Calculated properties

Calculations on Zr₃B₄ (#71) (lattice fixed to that of Nb₃B₄) with DFT (PBEsol) yield a lowest q = 0 optical phonon frequency ν_opt (minus sign if imaginary) of 202.7 cm-1.
With DFT-LDA, we obtain for Sr₂TeH₂ (#139) a harmonic average of the effective mass of holes over crystal directions of 0.578 mₑ.
Calculations on Ta₂Mg₂IBr₇ (#8) with r2SCAN+D3(BJ) yield a formation enthalpy of -1.2 eV per atom.
Calculations on ordered CaAs₀.₂₅P₂.₇₅ (#1) with MACE-MPA-0 (machine-learned potential) yield an atomic volume of 23 Å³ per atom.
Calculations on Sr2Ge (Fm-3m) with r2SCAN meta-GGA yield a bulk modulus K of 30 GPa.
With mBJ, we obtain for MgSr₂TeO₆ (#12) (lattice fixed to that of Sr₂PdTeO₆) a calculated direct gap Eg,dir of 4.181 eV.
Calculations on ZnNiY₂ (#123) with rMS-RPBEl yield a density of states within about 0.2 eV of the Fermi energy of 0.635 states/eV per atom.
Measurements on YTaO4 (P2/c) find a Young's modulus of 182 GPa (film, nanoindentation). With DFT (PBEsol), we obtain for yttrium orthotantalate (#141) a shear modulus (VRH average) of 42.56 GPa, an E_VRH of 115.7 GPa, a C11 of 242.3 GPa, a C12 of 73.20 GPa and a C13 of 85.22 GPa.
With PET-OMat-S (machine-learned potential), we obtain for La3YAl8 (P3m1) a shear modulus (VRH average) of 48.08 GPa, an E_VRH of 116.5 GPa, a C11 of 135.5 GPa, a C12 of 33.36 GPa, a C13 of 40.08 GPa and a C33 of 109.8 GPa.
Calculations on Al₂GaScN₄ (#111) (-3% [001] uniaxial strain) with HSE06+BSE yield an index of refraction at 589 nm (excitons included) of 2.426.
Calculations on Cd₃MnO₄ (#47) with HSE06 hybrid DFT yield a magnetic moment of 0.0 μ_B/atom.
Calculations on RbCs₃As₄H₄ (#1) with DFT (PBEsol) (remark: doubtful: it relaxed to a cell whose proportions differ from the given one's by over 8%) yield a formation enthalpy of -0.3 eV per atom.
As measured, unstrained Cu2ZnSnS4 (I-4) has a volume of 20.02 Å³/atom (293 K, diffraction). With r2SCAN+D3(BJ)-ATM, we obtain for stannite-type copper zinc tin sulfide (+1.5% [100] uniaxial strain) an atomic volume of 20 Å³ per atom.
Calculations on InMgTlI₂Br₄ (#5) with r2SCAN meta-GGA yield an average Mg-site bond length (6 nearest neighbors) of 2.769 Å.
Calculations on MgCaSe2 (R3m) with r2SCAN meta-GGA (remark: without LO-TO splitting) yield a top zone-centre optical mode of 289 cm-1.
With DFT (PBEsol), we obtain for dizirconium carbide (#164) (lattice fixed to that of Nb₂C) (remark: without LO-TO splitting) a top zone-centre optical mode of 640 cm-1.